CdI4Nb (space group C2/m) was studied in r2SCAN+rVV10, where its average volume per atom equals 33.6 Å³/atom.
Within B1WC, O6TiY2Zn (space group R-3) is found to have an average volume per atom of 11.4 Å³/atom.
ScInN2 (space group Cmmm) was studied in r2SCAN, where its average volume per atom equals 12.1 Å³/atom.
Y2Ga2Se (space group R-3m) was studied in PBEsol, where its average volume per atom equals 21.4 Å³/atom.
Within HSE06+D3(BJ), Pt3S4SeTe (space group Cm) (remark: doubtful: it relaxed to a cell whose proportions differ from the given one's by over 8%) is found to have an average volume per atom of 18.6 Å³/atom.
Cs2SrMg2S4 (space group C2/m) (+0.8% biaxial strain in the (001) plane) was studied in HSE06, where its average volume per atom equals 30.3 Å³/atom.
HLuTe (space group P-6m2) was studied in r2SCAN+D4, where its average volume per atom equals 18.1 Å³/atom.
As2CoO6 (space group P-31m) was studied in TPSSh (remark: not the ground state), where its average volume per atom equals 10.0 Å³/atom.
Within HSE06, C3NbVW (space group I4mm) (+1% uniaxial deformation along [100]) is found to have an average volume per atom of 10.2 Å³/atom.
Al6Co3NiTi2 (space group I4mm) (6 GPa) was studied in PET-OMAD-S (machine-learned potential), where its average volume per atom equals 12.3 Å³/atom.
Sc2VZn (space group P4/mmm) was studied in PBEsol (remark: not the ground state; doubtful), where its average volume per atom equals 17.8 Å³/atom.
Within PET-OMAD-S (machine-learned potential), Hf2TiCN2 (space group I4/mmm) is found to have an average volume per atom of 11.0 Å³/atom.
Pt2Au (space group P-3m1) was studied in LDA, where its average volume per atom equals 15.4 Å³/atom.
Within HSE06, Rb2GaScO4 (space group P2/m) is found to have an average volume per atom of 13.9 Å³/atom.
Within LDA, Cu3RbSeTe (space group P3m1) is found to have an average volume per atom of 26.5 Å³/atom.
Within rev-vdW-DF2, AsGaInP (space group R3m) (-1.5% isotropic strain within the (0001) plane) is found to have an average volume per atom of 24.2 Å³/atom.
GeN8Y6Zn (space group P-42m) was studied in PET-OMAD-S (machine-learned potential), where its average volume per atom equals 16.2 Å³/atom.
fluorite-type lanthanum dihydride was studied in SevenNet-l3i5 (machine-learned potential), where its average volume per atom equals 15.1 Å³/atom. Experimentally, it has a volume of 15.09 Å³/atom (diffraction).
Within WC, Hg4Mg2S3Se3 (space group P1) is found to have an average volume per atom of 26.4 Å³/atom.
Within MACE-MPA-0 (machine-learned potential), V3W2 (space group Fmmm) is found to have an average volume per atom of 14.7 Å³/atom.
Within HSE06, C2GeSi2Sn (space group I-4m2) is found to have an average volume per atom of 15.3 Å³/atom.
MgWS4 (space group P2/c) (-3% biaxial strain in the (100) plane) was studied in PET-MAD-S 1.6 (machine-learned potential), where its average volume per atom equals 19.7 Å³/atom.
Au2ScSn (space group P4/mmm) was studied in PBEsol, where its average volume per atom equals 19.1 Å³/atom.
Al3In4N7 (space group R3m) was studied in r2SCAN+D3(BJ)-ATM+SOC, where its average volume per atom equals 13.2 Å³/atom.
Within PBEsol, LiBa2CuAs2 (space group P-6m2) is found to have an average volume per atom of 25.1 Å³/atom.
AuBaCaP (space group F-43m) was studied in SCAN, where its average volume per atom equals 26.9 Å³/atom.
Within MACE-MPA-0 (machine-learned potential), MoSiB4 (space group P6/mmm) is found to have an average volume per atom of 9.6 Å³/atom.
CaSnZn (space group P6_3mc) (1.5 GPa) was studied in MS2, where its average volume per atom equals 22.7 Å³/atom. When CaSnZn (P63mc) at ambient pressure is measured, the volume is 23.86 Å³/atom (diffraction).
SnS2 (space group Pbcn) was studied in MS-B86bl, where its average volume per atom equals 22.9 Å³/atom.
half-Heusler AsIrTi (2 GPa) was studied in HSE06, where its average volume per atom equals 16.7 Å³/atom.
STa6Te3 (space group Amm2) (-1% uniaxial deformation along [010]) was studied in HSE06+D3(BJ), where its average volume per atom equals 19.7 Å³/atom.
Within PBEsol, η-N2Ti3 (space group R-3m) is found to have an average volume per atom of 10.9 Å³/atom.